DFT results

Task: estimate the PBEsol result for Hf substituting for Sr (site 1 of 2) in Sr3SbO6 (R-3) (1 in 12).
Answer: DOS near EF (about ±0.4 eV) 0.588 states/eV per atom

Q: What does PBEsol+DMFT give for tetragonal MnPd (P4/mmm, No. 123) (remark: not the ground state)?
A: The max. long-lived d moment (PM state) is 3.935 μB and the instantaneous d-shell moment (maximum over sites) is 4.019 μB.

Task: estimate the BLYP result for a chromium-on-vanadium substitution (Cr_V) in cubic VCo₃ (Pm-3m, No. 221) (1 of 8 replaced) (remark: doubtful: it includes the strain energy of another functional's geometry).
Answer: substitutional energy 0.88 eV

Task: estimate the vdW-DF2 result for a neutral Ti-on-Ir antisite in ZrTiIr2Co2Zn2 (P-4m2) (32-atom cell).
Answer: DOS near EF (about ±0.4 eV) 0.521 states/eV per atom, DOS spin polarization near EF 7.44 %, cell spin magnetic moment 1.078 μB and largest local spin magnetic moment μ_spin 0.530 μB

Task: estimate the LDA result for Hf3TaS2Se6 (P2/m) (remark: doubtful: it includes the strain energy of another functional's geometry).
Answer: E_f -1.26 eV atom⁻¹

When InSb (zincblende, F-43m) is measured, the bulk modulus is 47.4 GPa.
Task: estimate the PET-OMAD-S+D3(BJ) (machine-learned potential) result for wurtzite indium antimonide.
Answer: bulk modulus B0 42 GPa

Task: estimate the r2SCAN+D3(BJ) result for rhombohedral InSb₂Se (R3m, No. 160).
Answer: unit-cell edge length a 4.098 Å, c 23.62 Å, density 6.341 g/cm3, average nearest-neighbor distance ⟨dNN⟩ 2.797 Å and average interlayer spacing 7.875 Å

Task: estimate the r²SCAN result for a neutral missing gold atom (VAu) in tetragonal Y₃Au₂Ag (P4/mmm, No. 123) (calculated in a cell of 24 atoms).
Answer: DOS near EF (about ±0.4 eV) 0.679 states/eV per atom

Q: What does PBEsol give for a nickel-on-silver substitution (NiAg) (site 2 of 3) in trigonal Ag₂Cu (P-3m1, No. 164) (1 of 24 replaced)?
A: The DOS near EF (about ±0.4 eV) is 0.309 states/eV per atom.

Task: estimate the r²SCAN result for the (1 1 0) surface plane of tetragonal In₂PBi (I-42d, No. 122) (d_slab = 8.9 Å).
Answer: electron affinity χ 3.86 eV

Task: estimate the HSE06 result for a lead-on-arsenic substitution (PbAs) in a sheet of AsP₃ (1 of 12 replaced).
Answer: unit-cell edge length a 3.304 Å, b 5.828 Å, separation of the outermost nuclei along the surface normal 2.024 Å, mean distance between the dopant and its 3 nearest neighbours 2.795 Å and change in the in-plane area per atom -0.029 %

Task: estimate the PBEsol result for monteponite (cadmium oxide) (remark: doubtful: the average over energy may be far from the value at the Fermi level itself, and can even change the other way).
Answer: DOS near EF (about ±0.4 eV) 0.282 states/eV per atom

Q: What does r²SCAN give for a neutral lanthanum-on-manganese antisite (LaMn) in rhombohedral La₂MnIr₃ (R-3m, No. 166) (calculated in a cell of 24 atoms)?
A: The mean radial shift ⟨Δr⟩ of the defect's first neighbours (negative if inward) is 0.116 Å and the largest displacement of a host atom is 0.118 Å.

Task: estimate the PBEsol result for BaAl2S4 (I422) (remark: without LO-TO splitting).
Answer: highest Γ-point phonon frequency 505 1/cm

Q: What does BLYP give for a barium-on-lutetium substitution (BaLu) in thortveitite-type lutetium pyrosilicate (1 of 6 replaced) (remark: doubtful: it includes the strain energy of another functional's geometry)?
A: The substitutional energy is 3.90 eV.

Task: estimate the r²SCAN result for the (1 0 0) surface plane of orthorhombic ordered Cd₀.₂Zn₀.₈Se₀.₂Te₀.₈ (Imm2, No. 44) (d_slab = 6.4 Å).
Answer: electron affinity χ 3.51 eV

Task: estimate the LDA result for the (11-20) surface plane of rhombohedral ordered Cd₀.₂₅Hg₀.₇₅Te (R3m, No. 160) (d_slab = 6.9 Å) (remark: doubtful: it includes the strain energy of another functional's geometry).
Answer: E_surf 0.38 J/m2

Q: What does HISS give for a sheet of Sb6SeTe8 (C2/m) (2 layers)?
A: The electron effective mass is 0.11 m_e.

Q: What does r2SCAN+rVV10+SOC give for monoclinic Hf₂ZrNbS₈ (Pm, No. 6)?
A: The DOS near EF (about ±0.4 eV) is 0.303 states/eV per atom.

Task: estimate the r2SCAN+SOC result for Li substituting for Si in YSi2 (P6/mmm) (6.25% Li).
Answer: DOS near EF (about ±0.4 eV) 0.440 states/eV per atom

Q: What does PET-OMat-S (machine-learned potential) give for Al3GaPSb3 (Pm)?
A: The polycrystalline longitudinal sound velocity is 4.728 km/s, the vt (polycrystal) is 2.682 km/s and the Debye temperature derived from elastic moduli is 293.0 K.

Q: What does r2SCAN+SOC give for the (100) surface of Nb5Pd2 (I4/mmm) (8.2 Å film) (remark: doubtful: it includes the strain energy of another functional's geometry)?
A: The E_surf is 2.46 J/m2.

Task: estimate the PBEsol result for a neutral missing chlorine atom (VCl) (site 2 of 3) in a sheet of Nb₃TeCl₇ (calculated in a cell of 33 atoms) (remark: doubtful).
Answer: electron affinity χ 4.62 eV

Q: What does HSE06 give for a neutral sulfur-on-copper antisite (SCu) in hexagonal KCuS (P6₃/mmc, No. 194) (calculated in a cell of 24 atoms) (remark: doubtful: a missing or small moment may come from starting with too little spin, or none)?
A: The theoretical max. energy gap near EF is 0.817 eV.

Task: estimate the PET-MAD-S 1.6 (machine-learned potential) result for tetragonal ordered LiAl₀.₂₅Ga₀.₇₅Se₂ (I-4m2, No. 119).
Answer: E_f -1.09 eV atom⁻¹

Q: What does r2SCAN+SOC give for the (001) surface of Ba2Ag2S2Se (C2/m) (17.8 Å film)?
A: The electron affinity χ is 2.93 eV.

Task: estimate the PBEsol result for the (0 1 0) surface plane of orthorhombic MgOsO₄ (Cmmm, No. 65) (d_slab = 9.7 Å).
Answer: work function Φ 5.58 eV

Task: estimate the MACE-MPA-0 (machine-learned potential) result for a neutral Cr-on-Rh antisite (site 2 of 2) in CrMnRh6 (P-6m2) (24-atom cell, from the pure elements).
Answer: formation energy 0.07 eV

Task: estimate the r²SCAN result for the (1 1 0) surface plane of tetragonal HfTaC₂ (P4/nmm, No. 129) (d_slab = 11.3 Å).
Answer: average nearest-neighbor distance ⟨dNN⟩ 2.184 Å, film thickness (nucleus to nucleus) 9.260 Å and shortest interatomic distance d_min 2.061 Å

Q: What does r²SCAN give for the (10-10) surface of CaMgAl (P-62m) (6.8 Å film)?
A: The average nearest-neighbor distance ⟨dNN⟩ is 2.961 Å, the film thickness (nucleus to nucleus) is 5.337 Å and the shortest interatomic distance d_min is 2.859 Å.

Task: estimate the HSE06 result for tetragonal Ag₂Zn₂Sn (P4/mbm, No. 127).
Answer: DOS near EF (about ±0.4 eV) 0.263 states/eV per atom

Experimentally, undoped CaSnO3 (R-3) has a band gap of 4.4 eV (powder, optical absorption).
Q: What does r2SCAN+rVV10 give for a selenium-on-tin substitution (SeSn) in ilmenite-type calcium stannate (1 of 6 replaced)?
A: The theoretical max. energy gap near EF is 2.782 eV and the theoretical energy separation between the highest filled and lowest empty states is 2.782 eV.